{"compound": "orthorhombic GeSe", "system": "two-dimensional crystal, 1-layer-thick film", "method": "LAK", "ionisation energy [eV]": 4.45, "expt.": "GeSe (orthorhombic layered, Pnma): ionisation energy = 5.48 eV (XPS)"}
{"compound": "C (10-11)", "space_group": "R-3, no. 148", "system": "slab thickness 13.4 Å, H-passivated", "method": "r2SCAN", "ionisation energy [eV]": 4.01}
{"compound": "ZnPbO2", "system": "two-dimensional crystal", "method": "AM05", "remark": "doubtful", "ionisation energy [eV]": 3.49}
{"compound": "ferroelectric LiTaO3 (11-20)", "system": "film thickness 10.4 Å", "method": "HSE06@PBE", "ionisation energy [eV]": 7.85}
{"compound": "SnGe", "space_group": "R-3m", "system": "(11-20) surface, 4.4 Å film, hydrogen-capped", "method": "PBE", "ionisation energy [eV]": 4.98}
{"compound": "MnSbS2Br (010)", "space_group": "C2/m, no. 12", "system": "film thickness 3.8 Å", "method": "PBE", "ionisation energy [eV]": 5.37}
{"compound": "Sc3Sb3Se2STe6", "system": "sheet", "method": "RPBE", "remark": "doubtful", "ionisation energy [eV]": 4.09}
{"compound": "W2MoS6", "space_group": "Cm, no. 8", "system": "two-dimensional crystal, 1-layer-thick film", "method": "PBE", "ionisation energy [eV]": 5.78}
{"compound": "MgCdCl4", "space_group": "C2/m, no. 12", "system": "two-dimensional crystal, 2 layers thick", "method": "LDA", "remark": "doubtful: the cell isn't fully relaxed", "ionisation energy [eV]": 8.13}
{"compound": "MgO (001)", "system": "film thickness 8.4 Å", "method": "PBEsol", "ionisation energy [eV]": 5.28, "expt.": "MgO (Fm-3m): ionisation energy = 6.7 eV (MIES)"}
{"compound": "SnGeSSe", "space_group": "Pmc21", "system": "sheet, 1 layer", "method": "rev-vdW-DF2", "remark": "doubtful", "ionisation energy [eV]": 5.07}
{"compound": "wurtzite CdS", "space_group": "P63mc", "system": "(10-10) surface, 14.3 Å film", "method": "HSE06@PBE", "ionisation energy [eV]": 6.60, "expt.": "CdS (P63mc): ionisation energy = 7.21 eV"}